{"formula": "andalusite (Al₂SiO₅)", "xc": "HSE", "E (HSE06) [GPa]": 241, "shear modulus calculated with the HSE06 hybrid functional [GPa]": 97, "bulk modulus calculated with the HSE06 hybrid functional [GPa]": 157, "E/ρ [GPa cm³/g]": 76.5, "measured": "shear modulus = 100.4 GPa (andalusite, single crystal, Voigt average from single-crystal constants, Brillouin scattering), bulk modulus = 144.2 GPa (single crystal, single-crystal X-ray diffraction to 9.8 GPa); Al2SiO5 (sillimanite, Pnma): Young's modulus = 236 GPa (single crystal, isotropic average)"}